When Ni$_3$Al$_2$ (space group I4/mmm) is calculated with r²SCAN, the volume is 11.4 Å³/atom. When Ac2AlTiO5N (space group I4mm) is calculated with HSE, the volume is 12.1 Å³/atom. We ran r²SCAN on LaMn2SiN (space group Cmcm) and found that its volume is 16.0 Å³/atom. We ran r²SCAN on W$_3$TcSi$_8$ (space group Cmcm) and found that its volume is 13.3 Å³/atom. We ran r2SCAN+U on Ba$_{16}$LaCu$_7$TaTe$_7$O$_{48}$ (space group Cmmm) and found that its volume is 14.0 Å³/atom. In the lab, Ba2N (R-3m) shows a volume of 35.03 Å³/atom (293 K, diffraction). When Ba$_2$N (space group R$\bar{3}$m) is calculated with optB86b-vdW, the volume is 33.7 Å³/atom. When Er$_4$BiSb$_3$ (space group Pm$\bar{3}$m) is calculated with r²SCAN, the volume is 29.3 Å³/atom. When Sc$_4$Al$_2$O$_9$ (space group P$\bar{3}$c1) is calculated with r²SCAN, the volume is 10.6 Å³/atom. As measured, CsSnI3 (Pnma) has a volume of 43.59 Å³/atom (300 K, diffraction). We ran r2SCAN+rVV10 on CsSnI$_3$ (space group P4/mbm) and found that its volume is 45.9 Å³/atom. When V$_2$SiO$_4$ (space group Imma) is calculated with r²SCAN, the volume is 10.1 Å³/atom. We ran r2SCAN+rVV10 on In$_3$AsSe$_6$ (space group P$\bar{1}$) and found that its volume is 27.3 Å³/atom. In the lab, HgAl2S4 (I-4) shows a volume of 22.07 Å³/atom (diffraction). We ran r2SCAN+rVV10 on HgAl$_2$S$_4$ (space group I$\bar{4}$2m) and found that its volume is 22.1 Å³/atom. When CuGeAsTe (space group R3m) is calculated with r2SCAN+rVV10, the volume is 24.2 Å³/atom. When V$_2$B$_2$C (space group R$\bar{3}$m) is calculated with r²SCAN, the volume is 8.3 Å³/atom. When AgZn$_2$AlTeS$_3$ (space group Pmn2$_1$) is calculated with r²SCAN, the volume is 22.6 Å³/atom. When ErNiAl (space group P$\bar{6}$2m) is calculated with r²SCAN, the volume is 17.4 Å³/atom. When KSi$_{18}$As$_6$ (space group P$\bar{3}$1m) is calculated with r²SCAN, the volume is 24.0 Å³/atom. When TiIrVO$_6$ (space group P$\bar{4}$2$_1$m) is calculated with r²SCAN, the volume is 10.3 Å³/atom. When Cd$_{15}$Zn$_{16}$HfSiTe$_{31}$ (space group Cm) is calculated with r²SCAN, the volume is 31.8 Å³/atom. When Nb3Mo2In2B5 (space group Cmcm) is calculated with r2SCAN+rVV10, the volume is 13.3 Å³/atom. When Zr3N2Se2 (space group P63/mmc) is calculated with r²SCAN, the volume is 17.3 Å³/atom. When Li$_2$Ga$_2$TiGeO$_8$ (space group P222$_1$) is calculated with r²SCAN, the volume is 10.1 Å³/atom. When MgGa$_2$Hf$_2$Se$_8$ (space group P$\bar{3}$m1) is calculated with r2SCAN+rVV10, the volume is 24.7 Å³/atom. When RbRh$_2$Sb$_2$ (space group I4/mmm) is calculated with r2SCAN+rVV10, the volume is 26.0 Å³/atom.